Within PET-MAD-S 1.6 (machine-learned potential), Li2TaNbP2Cl2 (P-6m2) (remark: doubtful: it includes the strain energy of another functional's geometry) is found to have a formation energy of -0.8 eV/atom. CdI2-type MgBr2 (P-3m1) (-0.5% biaxial strain in the (0001) plane) was studied in PBE+D3(BJ), where its ε⊥ (normal to the (0001) plane) equals 0.296 %. Within DFT (r2SCAN), YSn3 (Pm-3m) (remark: without LO-TO splitting) is found to have a top zone-centre optical mode of 147 1/cm. Within DFT (PBEsol), Cs2CrCl4 (I4/mmm) is found to have a volume per atom of 30 Å3/atom. CdS (P63mc) (+0.5% biaxial strain in the (10-10) plane) was studied in Stillinger-Weber (force field), where its elastic strain energy equals 0.512 meV/atom and its mean biaxial stress (tension positive) equals 0.673 GPa. Within DFT (PBEsol), zinc-blende CdTe (F-43m) is found to have a polycrystalline shear modulus in the Voigt-Reuss-Hill approximation of 14.09 GPa, a Young's modulus (Voigt–Reuss–Hill average) of 37.99 GPa, an elastic tensor component C11 of 53.09 GPa, an elastic tensor component C12 of 36.02 GPa and an elastic tensor component C44 of 19.71 GPa. Measurements on it find a shear modulus of 14.2 GPa, a Young's modulus of 37.3 GPa, a C11 of 53.8 GPa (zinc blende, 298 K), a C12 of 36.8 GPa (298 K) and a C44 of 20.18 GPa (single crystal, 300 K). NbN (Fm-3m) was studied in AM05 (remark: doubtful), where its Fermi-surface average of vF equals 8.582 10⁵ m/s. Within SCAN, AgAuBr2 (R-3m) is found to have a theoretical bandgap of 0.0 eV.